Simulation summary

With r2SCAN meta-GGA, we obtain for CaPbHfTiO6 in Pm (at 6 GPa) (remark: doubtful: the cells may differ in a second way, such as a distortion that only some of them made, so their differences needn't come from the stated change) a calculated lowest direct bandgap of 3.138 eV.

Calculations on magnesite (MgCO3) in R-3c with WC yield a calculated lowest direct bandgap of 5.664 eV.

With SCAN, we obtain for NaPF6 in R-3 (on the lattice of NaAsF6) a calculated lowest direct bandgap of 8.158 eV.

With rev-vdW-DF2, we obtain for CsPbFBr2 in P4/mmm (-2.25% uniaxial strain along [110]) a calculated lowest direct bandgap of 1.878 eV.

Calculations on 4H-SiC in P6_3mc (-2.4% uniaxial strain along [0001], other dimensions held) with HSE06 hybrid DFT yield a calculated lowest direct bandgap of 4.554 eV. When unstrained SiC (cubic, F-43m) is measured, the smallest direct gap is 6.0 eV (300 K).

Calculations on KLiH2O2 in P-4m2 with GW (G0W0@PBE) yield a calculated lowest direct bandgap of 6.013 eV.

Calculations on HfZrO4 in P-4m2 (+2.25% shear strain between [001] and [110]) with LDA (VWN) yield a calculated lowest direct bandgap of 4.273 eV.

With PBE0@PBE, we obtain for Na2CdSe2 in Ibam (on the lattice of Na2ZnSe2) a calculated lowest direct bandgap of 3.035 eV.

Calculations on W3MoSe8 in Pmm2 (-0.75% biaxial strain in the (010) plane) with PBE+D3(BJ) yield a calculated lowest direct bandgap of 0.999 eV.

With PBE+D3(BJ), we obtain for W2S3Se in P-3m1 (P-3m1 order with 20% unlike pairs) a calculated lowest direct bandgap of 1.150 eV.

Calculations on CsCl-type RbI in Pm-3m (+2% biaxial strain in the (001) plane, other dimensions held) with HSE06@PBE yield a calculated lowest direct bandgap of 4.538 eV. As measured, unstrained RbI (rocksalt, Fm-3m) has a band gap of 6.1 eV.

Calculations on HfTiI8 in P2 with HSE06 hybrid DFT yield a calculated lowest direct bandgap of 2.015 eV.

Calculations on SrCa3Hg2Sn2 in P-4m2 (-1.5% uniaxial strain along [001]) with GGA-PBE (remark: doubtful: the gap is so narrow that the bands may be crossed or inverted) yield a calculated lowest direct bandgap of 0.115 eV.

Calculations on a 2D form of BiSbSe3 (+2% biaxial strain in its plane) with r2SCAN meta-GGA yield a calculated lowest direct bandgap of 1.209 eV.

Calculations on cubic CsPbI3 with GW (G0W0@PBE) yield a calculated lowest direct bandgap of 2.198 eV.

Calculations on CuAu-ordered InGaP2 in P-4m2 with GGA-PBEsol yield a calculated lowest direct bandgap of 0.905 eV. Experiment gives InGaP2 (alloy, F-43m) a band gap of 1.9 eV (295 K).

With r2SCAN meta-GGA, we obtain for WMoS2Te2 in P3m1 (at 6 GPa) (remark: doubtful: the gap is so narrow that the bands may be crossed or inverted) a calculated lowest direct bandgap of 1.483 eV.

Calculations on a 2D form of WS2 (-1% biaxial strain in its plane) with HSE06 hybrid DFT yield a calculated lowest direct bandgap of 2.419 eV.

With mBJ+SOC, we obtain for Sn3GeSi2N8 in Pm a calculated lowest direct bandgap of 2.412 eV.

Calculations on Mg2Sn2SiO8 in C2/m with GGA-PBE yield a calculated lowest direct bandgap of 2.495 eV.

With optB88-vdW, we obtain for a 2D form of HfSn2S5Se (-1.5% biaxial strain in its plane) a calculated lowest direct bandgap of 1.336 eV.

Calculations on Al2PAs in R3m (-2.4% biaxial strain in the (0001) plane) with WC yield a calculated lowest direct bandgap of 1.991 eV.

With GGA-PBE, we obtain for Ta3VO10 in Pm (-2% uniaxial strain along [010]) a calculated lowest direct bandgap of 1.625 eV.

Calculations on In3P2As in Cm (Cm order with 50% unlike pairs) with GW (G0W0@PBE) yield a calculated lowest direct bandgap of 0.771 eV.

With r2SCAN meta-GGA, we obtain for Rb2PtCl4 in P4/mmm a calculated lowest direct bandgap of 2.237 eV.

With PBE0@PBE, we obtain for zinc-blende AlP in F-43m a calculated lowest direct bandgap of 4.827 eV. As measured, it has a smallest direct gap of 3.6 eV (298 K, at zone centre).

Calculations on hexagonal La2O3 (+1.5% uniaxial strain along [1-100]) with GGA-PBE yield a calculated lowest direct bandgap of 3.978 eV. Measurements on La2O3 (C-form, Ia-3) find an optical gap of 5.6 eV (film, onset of strong absorption, UV absorption edge).

With GFN1-xTB (tight binding), we obtain for AgCu5I6 in Pm (-0.75% uniaxial strain along [010]) a calculated lowest direct bandgap of 2.620 eV.

With HSE06+D3(BJ)-ATM, we obtain for fluorite-type SrCl2 (+2% biaxial strain in the (001) plane, other dimensions held) a calculated lowest direct bandgap of 6.740 eV. Experiment gives unstrained SrCl2 (Fm-3m) a band gap of 7.5 eV.

Calculations on a 2D form of PbO (+0.5% biaxial strain in its plane) with HSE06@PBE yield a calculated lowest direct bandgap of 3.927 eV.

Calculations on MgZn3S2Se2 in P3m1 (at 2 GPa) with WC yield a calculated lowest direct bandgap of 1.769 eV.

With GGA-PBE, we obtain for YLuO3 in P-3m1 (on the lattice of LaLuO3) a calculated lowest direct bandgap of 3.639 eV.